Calculated properties

ZrCuTlSe3 (Cmcm), temperature: 600, bands: hse06, carriers: electrons, doping: 19 by strained cells' levels (r2SCAN, without spin-orbit coupling) => deformation potential constant E_1 for electrons 1.4 eV
WOBr4 (I4), (530) surface by DFT-r2SCAN => surface energy σ 0.0 J/m^2
GaSiAsSe (P-6m2) by DFT-HSE06 => calculated energy gap 1.3 eV
Mo2Er2O7 (P1) by r2SCAN+U => volume per atom 12 Å3/atom
Bi2Ti2O7 (bismuth pyrotitanate) (P3_2), (2-1-11)-oriented surface by DFT-r2SCAN => surface energy σ 0.8 J/m^2
ZnCu2Li6Ge3 (Imm2) by r2SCAN+rVV10 => transparency bandwidth above the lowest plasmon energy 0.37 eV, spectral width of the hyperbolic region 0.00 eV, chroma C* 41, L* 46, a* (+ red, − green) 27, CIELAB b* -31
Pt3Zr (P6_3/mmc) by r2SCAN+rVV10 => volume per atom 16 Å3/atom; vs experiment: Pt3Zr (Pm-3m): volume 15.88 Å³/atom (diffraction)
GaAl3N4 (Pmn21) by DFT-HSE06 => calculated smallest direct gap 4.97 eV, calculated SOC-corrected band gap 4.96 eV; vs experiment: Al0.75Ga0.25N (alloy, wurtzite, P63mc): band gap 5.25 eV (film, 300 K, deep-UV photoluminescence)